With AM05, we obtain for MgCr2O4 [Fd-3m] a spin magnetic moment μS on the chromium atom of 2.30 μ_B. When it is measured, the ordered moment is 2.2 μB (spinel, for Cr). Calculations on Cr5Ge3 [I4/mcm] with DFT (r2SCAN) yield a spin magnetic moment μS on the chromium atom of 3.04 μ_B. With revPBE, we obtain for orthorhombic SmCrO3 (remark: 4f moments left out) a spin magnetic moment μS on the chromium atom of 2.30 μ_B.